According to r²SCAN+rVV10, ordered Mg₀.₂₅Zn₀.₇₅Te in I-42m, tetragonal has a maximum phonon frequency of 277 cm⁻¹, a maximum ωLO(Γ) of 277 cm⁻¹, a mean vibrational frequency of 136 cm⁻¹, a Debye temperature from the mean phonon frequency of 262 K, a widest gap in the phonon density of states of 59 cm⁻¹ and a zero-point energy (ZPE) of 25.4 meV per atom.

According to r²SCAN+U, sarcopside-type Ni₃P₂O₈ has a maximum phonon frequency of 1156 cm⁻¹, a maximum ωLO(Γ) of 1155 cm⁻¹, a mean vibrational frequency of 473 cm⁻¹, a Debye temperature from the mean phonon frequency of 908 K, a widest gap in the phonon density of states of 208 cm⁻¹ and a zero-point energy (ZPE) of 88.0 meV per atom.

At the r2SCAN meta-GGA level, SnHgCu₂Se₂S₂ in C2, monoclinic (remark: may be too low, without LO-TO splitting) shows a maximum phonon frequency of 328 cm⁻¹.

At the r²SCAN+rVV10 level, AuCsSe₃ in C2/c, monoclinic shows a maximum phonon frequency of 242 cm⁻¹, a mean vibrational frequency of 106 cm⁻¹, a Debye temperature from the mean phonon frequency of 204 K, a widest gap in the phonon density of states of 66 cm⁻¹, a zero-point energy (ZPE) of 19.8 meV per atom and a specific isochoric heat capacity cv at T = 298 K of 0.213 J/g·K.

At the r²SCAN+rVV10 level, MgCd2Se2S in Cmc21 shows a maximum phonon frequency of 373 cm⁻¹, a maximum ωLO(Γ) of 373 cm⁻¹, a mean vibrational frequency of 164 cm⁻¹, a Debye temperature from the mean phonon frequency of 315 K, a widest gap in the phonon density of states of 13 cm⁻¹ and a zero-point energy (ZPE) of 30.6 meV per atom.

At the r2SCAN meta-GGA level, Fe₂Ba₂LiN₃ in C2/c, monoclinic shows a maximum phonon frequency of 634 cm⁻¹, a maximum ωLO(Γ) of 634 cm⁻¹, a mean vibrational frequency of 286 cm⁻¹, a Debye temperature from the mean phonon frequency of 549 K, a widest gap in the phonon density of states of 84 cm⁻¹ and a zero-point energy (ZPE) of 53.2 meV per atom.

According to r²SCAN+rVV10, PbIF in P4/nmm, tetragonal has a maximum phonon frequency of 334 cm⁻¹, a maximum ωLO(Γ) of 334 cm⁻¹, a mean vibrational frequency of 111 cm⁻¹, a Debye temperature from the mean phonon frequency of 214 K, a widest gap in the phonon density of states of 39 cm⁻¹ and a zero-point energy (ZPE) of 20.7 meV per atom.

At the r²SCAN+U level, Co2FeSnO6 in R3 shows a maximum phonon frequency of 678 cm⁻¹, a maximum ωLO(Γ) of 671 cm⁻¹, a mean vibrational frequency of 378 cm⁻¹, a Debye temperature from the mean phonon frequency of 725 K, a widest gap in the phonon density of states of 15 cm⁻¹ and a zero-point energy (ZPE) of 70.3 meV per atom.

According to r2SCAN meta-GGA, Mg₂VO₇P in Cm, monoclinic has a maximum phonon frequency of 1160 cm⁻¹, a maximum ωLO(Γ) of 1160 cm⁻¹, a mean vibrational frequency of 461 cm⁻¹, a Debye temperature from the mean phonon frequency of 884 K, a widest gap in the phonon density of states of 158 cm⁻¹ and a zero-point energy (ZPE) of 85.7 meV per atom.

According to r²SCAN+U, Co₂TeO₆ in P4₂/mnm, tetragonal has a maximum phonon frequency of 814 cm⁻¹, a mean vibrational frequency of 456 cm⁻¹, a Debye temperature from the mean phonon frequency of 875 K, a widest gap in the phonon density of states of 131 cm⁻¹, a zero-point energy (ZPE) of 84.9 meV per atom and a specific isochoric heat capacity cv at T = 298 K of 0.441 J/g·K.

According to r2SCAN meta-GGA, YPd2Sn in Fm-3m has a maximum phonon frequency of 185 cm⁻¹, a mean vibrational frequency of 101 cm⁻¹, a Debye temperature from the mean phonon frequency of 194 K, a widest gap in the phonon density of states of 34 cm⁻¹, a zero-point energy (ZPE) of 18.8 meV per atom and a specific isochoric heat capacity cv at T = 298 K of 0.232 J/g·K. Measurements on YPd2Sn (Fm-3m) find a Debye temperature of 210 K (cubic L21 Heusler, ceramic, calorimetric, relaxation calorimetry).

According to r²SCAN+U, orthorhombic perovskite TiNdO₃ has a maximum phonon frequency of 653 cm⁻¹, a maximum ωLO(Γ) of 653 cm⁻¹, a mean vibrational frequency of 321 cm⁻¹, a Debye temperature from the mean phonon frequency of 615 K, a widest gap in the phonon density of states of 61 cm⁻¹ and a zero-point energy (ZPE) of 59.6 meV per atom.

At the r²SCAN+U level, MnBaF₅ in P2₁2₁2₁, orthorhombic shows a maximum phonon frequency of 655 cm⁻¹, a maximum ωLO(Γ) of 655 cm⁻¹, a mean vibrational frequency of 254 cm⁻¹, a Debye temperature from the mean phonon frequency of 487 K, a widest gap in the phonon density of states of 96 cm⁻¹ and a zero-point energy (ZPE) of 47.2 meV per atom.

According to r²SCAN+rVV10, HfGeS₄ in Cmc2₁, orthorhombic has a maximum phonon frequency of 521 cm⁻¹, a maximum ωLO(Γ) of 521 cm⁻¹, a mean vibrational frequency of 226 cm⁻¹, a Debye temperature from the mean phonon frequency of 434 K, a widest gap in the phonon density of states of 138 cm⁻¹ and a zero-point energy (ZPE) of 42.1 meV per atom.

According to r²SCAN+U, MoTaFeO₆ in P4₂nm, tetragonal has a maximum phonon frequency of 862 cm⁻¹, a mean vibrational frequency of 360 cm⁻¹, a Debye temperature from the mean phonon frequency of 691 K, a widest gap in the phonon density of states of 27 cm⁻¹, a zero-point energy (ZPE) of 67.0 meV per atom and a specific isochoric heat capacity cv at T = 298 K of 0.400 J/g·K.

At the r²SCAN+rVV10 level, Tl₆SI₄ in P4/mnc, tetragonal shows a maximum phonon frequency of 210 cm⁻¹, a maximum ωLO(Γ) of 203 cm⁻¹, a mean vibrational frequency of 62 cm⁻¹, a Debye temperature from the mean phonon frequency of 118 K, a widest gap in the phonon density of states of 67 cm⁻¹ and a zero-point energy (ZPE) of 11.5 meV per atom.

At the r²SCAN+rVV10 level, CH₄LiN₃ in P2₁/c, monoclinic shows a maximum phonon frequency of 3472 cm⁻¹, a maximum ωLO(Γ) of 3472 cm⁻¹, a mean vibrational frequency of 1130 cm⁻¹, a Debye temperature from the mean phonon frequency of 2167 K, a widest gap in the phonon density of states of 1450 cm⁻¹ and a zero-point energy (ZPE) of 210.1 meV per atom.

According to r²SCAN+U, Magnéli phase V₄O₇ (remark: may be too low, without LO-TO splitting) has a maximum phonon frequency of 752 cm⁻¹.

According to r2SCAN meta-GGA, TaCa₄N₄ in P-1, triclinic (remark: may be too low, without LO-TO splitting) has a maximum phonon frequency of 796 cm⁻¹.

According to r²SCAN+rVV10, SnAg₂SrSe₄ in I222, orthorhombic (remark: may be too low, without LO-TO splitting) has a maximum phonon frequency of 245 cm⁻¹.

According to r2SCAN meta-GGA, perovskite CuKF₃ in I4/mcm, tetragonal has a maximum phonon frequency of 558 cm⁻¹, a maximum ωLO(Γ) of 558 cm⁻¹, a mean vibrational frequency of 221 cm⁻¹, a Debye temperature from the mean phonon frequency of 425 K, a widest gap in the phonon density of states of 0 cm⁻¹ and a zero-point energy (ZPE) of 41.2 meV per atom.

According to r2SCAN meta-GGA, LaTmO3 in Pnma has a maximum phonon frequency of 636 cm⁻¹, a mean vibrational frequency of 275 cm⁻¹, a Debye temperature from the mean phonon frequency of 528 K, a widest gap in the phonon density of states of 54 cm⁻¹, a zero-point energy (ZPE) of 51.2 meV per atom and a specific isochoric heat capacity cv at T = 298 K of 0.294 J/g·K.

According to r²SCAN+rVV10, ordered Mg₀.₅Cd₀.₅Se in Cm, monoclinic has a maximum phonon frequency of 320 cm⁻¹, a maximum ωLO(Γ) of 320 cm⁻¹, a mean vibrational frequency of 158 cm⁻¹, a Debye temperature from the mean phonon frequency of 304 K, a widest gap in the phonon density of states of 73 cm⁻¹ and a zero-point energy (ZPE) of 29.4 meV per atom.

According to r²SCAN+rVV10, Gd₂TeS₂ in P-3m1, trigonal has a maximum phonon frequency of 306 cm⁻¹, a maximum ωLO(Γ) of 299 cm⁻¹, a mean vibrational frequency of 157 cm⁻¹, a Debye temperature from the mean phonon frequency of 300 K, a widest gap in the phonon density of states of 54 cm⁻¹ and a zero-point energy (ZPE) of 29.1 meV per atom.